First-principles data

Formula & Symmetry & Method & Volume [Å3/atom] & lab value \\
\hline
orthorhombic Al₅AsTe₄ & Immm & DFT-PBEsol & 22.9 & - \\
monoclinic K₃NaCu₄S₄ & C2/m & hybrid DFT (HSE06) & 21.1 & - \\
orthorhombic Sc₈MnFeCu₆ & Fmmm & PET-OMat-S (machine-learned potential) & 16.9 & - \\
tetragonal MgAg₂Cu & I4/mmm & DFT-PBEsol & 15.6 & - \\
tetragonal Nb₂Ru₃ & I4/mmm & MACE-MPA-0 (machine-learned potential) & 15.9 & - \\
tetragonal NaAuC₂ & P4/mmm & SOGGA & 17.7 & - \\
trigonal Au₂AgInSb & P3m1 & DFT-PBEsol & 21.9 & - \\
tetragonal Ra₂GeO₄ & I4/mmm & PET-MAD-S 1.6 (machine-learned potential) & 16.0 & - \\
Ta7VCr2Rh2 & Cm & DFT-PBEsol & 15.6 & - \\
monoclinic Au₅Ag₂In₃ & C2/c & DFT (r2SCAN) & 19.5 & - \\
hexagonal Ni₃GeSi & P6̄m2 & r2SCAN+rVV10 & 12.1 & - \\
orthorhombic ZrTi₃Fe₂As₃ & Amm2 & PET-OMat-S (machine-learned potential) & 15.3 & - \\
tetragonal Ir₃CuZn₄ & I4/mmm & DFT (r2SCAN) & 13.3 & - \\
ZrNiBi & F-43m & HISS & 19.8 & - \\
Rb2PdBr4Cl2 & I4/mmm & hybrid DFT (HSE06) & 31.9 & - \\
tetragonal CaLa₂Cu₃ & P4/mmm & PET-OMat-S (machine-learned potential) & 23.8 & - \\
orthorhombic Cu₂CdHfS₄ & Fmm2 & hybrid DFT (HSE06) & 21.5 & - \\
trigonal NbV₂S₆ & P3̄1m & r2SCAN+D3(BJ) & 18.3 & - \\
Hf2CuGe2 & C2/m & DFT (r2SCAN) & 16.7 & - \\
trigonal CsKNa₂Te₂ & P3̄m1 & hybrid DFT (HSE06) & 37.9 & - \\
KInTe2 & I4/mcm & r2SCAN+SOC & 35.2 & volume 33.78 Å³/atom (296 K, diffraction) \\
tetragonal Co₄PdPt₄Ni₄ & I4/m & DFT-PBEsol & 12.3 & - \\
tetragonal Na₃GaI₄ & I4/mmm & DFT-PBEsol & 33.0 & - \\
orthorhombic La₃Cu & Pnma & DFT-PBEsol & 29.2 & - \\